Calculated properties

Crystal & Symmetry & System & Functional & Remark & Result & lab value \\
\hline
bulk Janus 3R-MoSSe & - & uniaxial strain ∥ [11$\bar{2}$0]: +3%, transverse dimensions constant & GFN1-xTB (tight binding) & without LO-TO splitting & highest Γ-point phonon frequency 357 1/cm & MoSSe (Janus 2H-type monolayer, P3m1): highest zone-centre phonon = 441 cm⁻¹ (monolayer, 298 K, Raman) \\
HfSiO$_{4}$ (hafnium(IV) silicate) & Cmmm & 3 GPa & LDA & - & harmonic mean of the directional hole effective masses 1.603 m_0 & - \\
HgZn$_{6}$O$_{7}$ & C2/m & - & MACE-MPA-0 (machine-learned potential) & - & formation energy per atom -1.23 eV atom⁻¹ & - \\
Pt$_{2}$Y & Fd$\bar{3}$m & - & PBEsol & - & calculated bandgap energy 0.00 eV & band gap = 0 eV (C15, a metal, no gap) \\
Ba2ZrTiO6 & Amm2 & - & PBE & - & calculated bandgap energy 2.75 eV & Ba2ZrTiO6 (alloy, Pm-3m): band gap = 3.3 eV (diffuse reflectance) \\
CaFe3Cr4O12 & Im-3 & - & r2SCAN & - & net spin moment 0.20 μ_B/atom & - \\
Bi4S3Te3 & R3m & - & PBE+D3(BJ) & - & unit-cell parameter a 4.187 Å; cell parameter along the c axis 57.62 Å; density 7.487 g/cm3; average nearest-neighbour interatomic distance 2.953 Å & - \\
AlB$_{3}$N$_{3}$P & Pmm2 & - & PBE+D3(BJ) & doubtful & CBM effective mass 0.57 m_0 & - \\
SnGeS$_{4}$ & Cmmm & - & PBE & - & density 3.951 g/cm3; average nearest-neighbour interatomic distance 2.460 Å; unit-cell parameter a 8.551 Å; b lattice parameter 8.563 Å; cell parameter along the c axis 3.668 Å; average of the 3 shortest interatomic distances from the S site 2.520 Å & - \\
MnCoPt3Ni3 & P-4m2 & -2.25% biaxial strain in the (001) plane, other dimensions held & PBEsol & - & net spin moment 0.01 μ_B/atom & - \\
Mo$_{2}$SSe$_{3}$ & P3m1 & ε$_{biax}$ = -1.5% in the (0001) plane & PBE+D3(BJ) & - & lowest ω$_{opt}$(Γ) (< 0 if imaginary) 32.80 1/cm; direction-averaged optical dielectric constant 14.04; orientationally averaged refractive index in the long-wavelength limit 3.747 & - \\
B$_{3}$As$_{2}$Sb & Imm2 & atomic ordering with Cm symmetry & PET-MAD-S 1.6 (machine-learned potential) & - & volume per atom 15.1 Å³ per atom & - \\
NaLiNb$_{2}$O$_{6}$ & R3 & - & r2SCAN & - & harmonic mean of the directional hole effective masses 2.782 m_0 & - \\
NbTa2O6 & P-3m1 & -2.4% biaxial strain in the (0001) plane & PBE & - & perpendicular strain ε$_{⊥}$ along the (0001) normal 4.415 % & - \\
Ge2 Hf1 Si2 W1 & No. 5 & - & PET-OMat-S (machine-learned potential) & - & formation energy per atom -0.23 eV atom⁻¹ & - \\
HfWO$_{4}$ & P4/mmm & [001] axis strained uniaxially by -0.75% & WC & - & DOS within ~0.2 eV of E$_{F}$ 0.644 states/eV per atom & - \\
Cd8Se3Te5 & Pm & -2.4% uniaxial strain along [010] & mBJ & - & calculated minimum direct band gap 1.323 eV & - \\
BaPbHf$_{2}$O$_{6}$ & P4/mmm & - & HSE06 & - & calculated bandgap energy 4.76 eV & - \\
ScInGa$_{2}$O$_{6}$ & Cm & (001) in-plane biaxial strain of +2%, no out-of-plane cell relaxation & PBE & - & ΔE vs. the undeformed cell 8.275 meV per atom; mean in-plane stress (negative in compression) 5.576 GPa & - \\
Pb$_{2}$NbTiO$_{6}$ & P4/mmm & - & PBE & - & volume per atom 13.1 Å³ per atom & - \\
Ti$_{2}$SiGe$_{3}$ & C2 & [001] axis strained uniaxially by +0.5% & PBE & - & volume per atom 15.7 Å³ per atom & - \\
TaVW2S8 & Pmm2 & - & r2SCAN & - & calculated bandgap energy 0.00 eV & - \\
HfGeN$_{2}$ & C2/m & - & r2SCAN & - & formation energy per atom -0.94 eV atom⁻¹ & - \\
Cd$_{2}$Hg$_{2}$S$_{3}$Te & P3m1 & - & optB88-vdW & - & formation energy per atom -0.47 eV atom⁻¹ & - \\